First-principles data

At the HSE06@PBE level, Cs₂Pt₃S₂Se₂ in Fmm2, #42 (-2% (001) biaxial strain) shows a calculated smallest direct gap of 2.467 eV. As measured, Cu2O (Pn-3m) has a band gap of 2.17 eV (0 K). At the GW (G₀W₀@PBEsol) level, Cu2O in Pn-3m shows a calculated smallest direct gap of 1.333 eV. As measured, RbBr (Fm-3m) has a band gap of 7.7 eV (single crystal). According to PBE+D4, B1 RbBr has a calculated smallest direct gap of 4.222 eV. As measured, unstrained AlF3 (R-3c) has a band gap of 11.0 eV (approximate value). At the HSE06@PBE level, ReO3-type AlF₃ (-0.75% (111) biaxial strain) shows a calculated smallest direct gap of 10.84 eV. According to DFT (PBE), RbLaZr₂O₆ in Amm2, #38 (+1.6% (001) biaxial strain) has a calculated smallest direct gap of 3.540 eV. According to mBJ, MgCu₂SiTe₄ in I4̄, #82 has a calculated smallest direct gap of 1.127 eV. Experimentally, unstrained SnS2 (CdI2 type (C6), P-3m1) has a smallest direct gap of 2.88 eV (direct transition, optical absorption). At the GW (G₀W₀@PBE) level, 2H-SnS2 in P-3m1 (-1% biaxial strain in the (0001) plane) shows a calculated smallest direct gap of 2.741 eV. According to DFT (PBE), SnZn₃O₄ in P3m1, #156 has a calculated smallest direct gap of 0.648 eV. Experiment gives NaNbO3 (Pbcm) a smallest direct gap of 4.45 eV (295 K, spectroscopic ellipsometry). At the HSE06@PBE level, T1-phase NaNbO₃ in Cmcm, #63 shows a calculated smallest direct gap of 3.551 eV. According to PBE+U, Cd₂HgZn₃S₆ in P3m1, #156 has a calculated smallest direct gap of 0.956 eV. According to PBE0@PBE, CSn3O8 in R3m has a calculated smallest direct gap of 2.909 eV. At the HSE06@PBE level, GaAl₅Sb₆ in P3m1, #156 shows a calculated smallest direct gap of 1.268 eV. At the HSE06@PBE level, ordered Sn₀.₅Si₀.₅O₂ in Cc, #9 (uniaxial [010] strain of +1.2%) shows a calculated smallest direct gap of 5.089 eV. When GaSe (R3m) is measured, the band gap is 2.1 eV (Photoluminescence). According to hybrid DFT (HSE06), gamma-GaSe has a calculated smallest direct gap of 1.582 eV. At the DFT (LDA) level, CaLa₂TiO₆ in P2₁/c, #14 (uniaxial [010] strain of -0.75%) shows a calculated smallest direct gap of 3.404 eV. Measurements on LaAlO3 (R-3c) find a band gap of 5.6 eV (single crystal, optical measurement). According to HSE06@PBE, LaAlO₃ in Imma, #74 has a calculated smallest direct gap of 5.524 eV.